Simulation summary

Crystal; Symmetry; Functional; Result; measured
trigonal Mg2Pd3In; P-3m1; r²SCAN; "Pd 4d PDOS per atom integrated over occupied states 9.5; Pd 4d-band center vs. E_F (occupied states) -3.22 eV; In 5s PDOS per atom integrated over occupied states 1.2; In 5s-band center vs. E_F (occupied states) -6.40 eV; In 5p PDOS per atom integrated over occupied states 2.6; In 5p-band center vs. E_F (occupied states) -3.28 eV"; -
Sc6FeSb2; P-62m; r²SCAN; "L* 72; CIELAB a* 2; b* (CIELAB color) 3; chroma (C*_ab) 4"; -
orthorhombic EuAuSn; Imm2; r²SCAN; cell volume per atom 25.3 Å3/atom; volume = 25.10 Å³/atom (diffraction)
monoclinic LaNb3O9; C2; r²SCAN; "average La Bader charge 2.20 e; average Nb Bader charge 2.91 e; average O Bader charge -1.22 e"; -